GeSb2S4 (R3m, #160), Ge_Sb (q = 0) (site 2 of 2), 28-atom simulation cell
functional: LDA
calculated width of the largest electronic gap close to EF: 0.302 eV
calculated gap between the highest occupied and lowest unoccupied levels: 0.000 eV

WMoS2Se2 (P-6m2)
functional: HSE06
calculated width of the largest electronic gap close to EF: 1.064 eV
calculated gap between the highest occupied and lowest unoccupied levels: 1.064 eV
measured: WMoS2Se2 (alloy, P63/mmc): optical gap = 1.74 eV (nanostructure, UV-Vis absorbance)

LaAlTa2O8 (C2, #5)
functional: PBE0@PBE
calculated width of the largest electronic gap close to EF: 5.891 eV
calculated gap between the highest occupied and lowest unoccupied levels: 5.891 eV

ordered Sn0.125Si0.875 (Amm2, #38), Si_Sn (q = 0), 32-atom simulation cell
functional: HSE06@PBE
calculated width of the largest electronic gap close to EF: 0.916 eV
calculated gap between the highest occupied and lowest unoccupied levels: 0.916 eV

Ca3BN3 (P4/mmm, #123), O_N (5-fold site), sublattice concentration 1/12
functional: PBE
calculated width of the largest electronic gap close to EF: 0.253 eV
calculated gap between the highest occupied and lowest unoccupied levels: 0.000 eV

ordered Mg0.6Zn0.4O (R-3m, #166)
functional: PBE+D3(BJ)
calculated width of the largest electronic gap close to EF: 2.396 eV
calculated gap between the highest occupied and lowest unoccupied levels: 2.396 eV

24R-carborundum, Al_Si (site 3 of 8), with 12.5% aluminum
functional: GFN1-xTB (tight binding)
calculated width of the largest electronic gap close to EF: 1.470 eV
calculated gap between the highest occupied and lowest unoccupied levels: 0.000 eV
measured: undoped SiC (24-layer polytype, R3m): band gap = 2.73 eV (optical)

Pb6SSe3Te2 (P3m1, #156)
functional: r2SCAN
calculated width of the largest electronic gap close to EF: 0.720 eV
calculated gap between the highest occupied and lowest unoccupied levels: 0.720 eV

Cd5S2SeTe2 (Cm), neutral S vacancy (site 2 of 2), 30-atom cell
functional: PBEsol0
calculated width of the largest electronic gap close to EF: 1.606 eV
calculated gap between the highest occupied and lowest unoccupied levels: 1.606 eV

ordered WS1.5Se0.5 (P3m1, #156), V_S (q = 0) (site 2 of 3), 24-atom simulation cell
functional: HSE06@PBE
calculated width of the largest electronic gap close to EF: 1.086 eV
calculated gap between the highest occupied and lowest unoccupied levels: 1.086 eV

ordered Ge0.25Si0.75O2 (C2, #5), N_O (site 2 of 4), with 12.5% nitrogen
functional: revPBE
calculated width of the largest electronic gap close to EF: 3.224 eV
calculated gap between the highest occupied and lowest unoccupied levels: 1.190 eV

spinel zinc gallium oxide (Fd-3m, #227), In_Ga, sublattice concentration 1/8
functional: LDA
calculated width of the largest electronic gap close to EF: 1.889 eV
calculated gap between the highest occupied and lowest unoccupied levels: 1.889 eV

MoSTe, Se_S in a sheet, sublattice concentration 1/12
functional: HSE06
calculated width of the largest electronic gap close to EF: 1.580 eV
calculated gap between the highest occupied and lowest unoccupied levels: 1.580 eV

ordered Mg0.5Zn0.5O (Cm, #8)
functional: mBJ
calculated width of the largest electronic gap close to EF: 3.627 eV
calculated gap between the highest occupied and lowest unoccupied levels: 3.627 eV
measured: Mg0.5Zn0.5O (alloy): band gap = 4.5 eV (film, metastable solid solution)

RbBe2BO3F2 (R32, #155), V_Be (q = 0), 36-atom simulation cell
functional: r2SCAN+D3(BJ)
calculated width of the largest electronic gap close to EF: 5.983 eV
calculated gap between the highest occupied and lowest unoccupied levels: 0.072 eV
measured: undoped RbBe2BO3F2 (R32): optical gap = 8.18 eV (UV absorption edge)

MgCdZnO3 (Cm)
functional: HSE06
calculated width of the largest electronic gap close to EF: 2.404 eV
calculated gap between the highest occupied and lowest unoccupied levels: 2.404 eV

Ba2SrTi3O9 (Pm, #6)
functional: WC
calculated width of the largest electronic gap close to EF: 2.232 eV
calculated gap between the highest occupied and lowest unoccupied levels: 2.232 eV

wurtzite boron nitride, V_N (q = 0), 36-atom simulation cell
functional: PBEsol
calculated width of the largest electronic gap close to EF: 3.443 eV
calculated gap between the highest occupied and lowest unoccupied levels: 0.000 eV
measured: undoped BN (h-BN, P63/mmc): band gap = 5.9 eV (approximate)

ordered GaP0.5As0.5 (R3m, #160), S_As (site 2 of 2), sublattice concentration 1/8
functional: WC
calculated width of the largest electronic gap close to EF: 0.552 eV
calculated gap between the highest occupied and lowest unoccupied levels: 0.000 eV
measured: undoped GaP0.5As0.5 (alloy, F-43m): band gap = 2.05 eV

ordered W0.5Mo0.5Se2 (P-6m2, #187)
functional: HSE06@PBE
calculated width of the largest electronic gap close to EF: 1.386 eV
calculated gap between the highest occupied and lowest unoccupied levels: 1.386 eV
measured: W0.5Mo0.5Se2 (monolayer, P63/mmc): optical gap = 1.57 eV (monolayer, 300 K, photoluminescence)

Si5C3 (P-43m, #215), C_Si (q = 0) (next to 4 Si), 32-atom simulation cell
functional: HSE06
calculated width of the largest electronic gap close to EF: 0.385 eV
calculated gap between the highest occupied and lowest unoccupied levels: 0.385 eV

Ga2AlP3 (P3m1, #156)
functional: r2SCAN
calculated width of the largest electronic gap close to EF: 1.925 eV
calculated gap between the highest occupied and lowest unoccupied levels: 1.925 eV

β-bismuth(I) iodide, Te_I (site 1 of 2), sublattice concentration 1/12
functional: r2SCAN+rVV10
calculated width of the largest electronic gap close to EF: 0.576 eV
calculated gap between the highest occupied and lowest unoccupied levels: 0.000 eV
measured: BiI (C2/m): band gap = 0.14 eV (ARPES on cleaved)

Mg3In2SiO8 (P1, #1)
functional: HSE06@PBE
calculated width of the largest electronic gap close to EF: 4.047 eV
calculated gap between the highest occupied and lowest unoccupied levels: 4.047 eV

La5YO9 (P3m1, #156)
functional: PBE
calculated width of the largest electronic gap close to EF: 3.818 eV
calculated gap between the highest occupied and lowest unoccupied levels: 3.818 eV

BaSr2P2O8 (R-3m, #166)
functional: HSE06
calculated width of the largest electronic gap close to EF: 7.061 eV
calculated gap between the highest occupied and lowest unoccupied levels: 7.061 eV

ordered MgSe0.4Te0.6 (C2/m, #12)
functional: HSE06
calculated width of the largest electronic gap close to EF: 1.129 eV
calculated gap between the highest occupied and lowest unoccupied levels: 1.129 eV

rhombohedral graphite (C) (R-3m), neutral C vacancy, 32-atom cell
functional: HSE06
remark: doubtful: the moment doesn't fit the electron count, so bands are partly filled on this k-mesh
calculated width of the largest electronic gap close to EF: 0.522 eV
calculated gap between the highest occupied and lowest unoccupied levels: 0.000 eV
total magnetization of the cell: 0.750 μB
largest atomic spin magnetic moment: 0.123 μB
measured: undoped C (diamond, Fd-3m): band gap = 5.4 eV (0 K)

ordered Ge0.5Si2.5N4 (R-3m, #166), Ge_Si (q = 0) (6-fold site), 28-atom simulation cell
functional: HSE06@PBE
calculated width of the largest electronic gap close to EF: 3.406 eV
calculated gap between the highest occupied and lowest unoccupied levels: 3.406 eV

HfSnSi2O8 (I-4m2, #119), In_Si (site 1 of 2), with 12.5% indium
functional: HSE06
calculated width of the largest electronic gap close to EF: 4.074 eV
calculated gap between the highest occupied and lowest unoccupied levels: 0.113 eV
total magnetization of the cell: 0.997 μB
largest atomic spin magnetic moment: 0.135 μB

rocksalt magnesium selenide (Fm-3m, #225)
functional: HSE06@PBE
calculated width of the largest electronic gap close to EF: 2.693 eV
calculated gap between the highest occupied and lowest unoccupied levels: 2.693 eV
measured: MgSe (zinc blende, F-43m): band gap = 4.05 eV (300 K)

ordered Ge1.5Si1.5N4 (P-6, #174), Si_Ge (q = 0), 28-atom simulation cell
functional: HSE06
calculated width of the largest electronic gap close to EF: 4.903 eV
calculated gap between the highest occupied and lowest unoccupied levels: 4.903 eV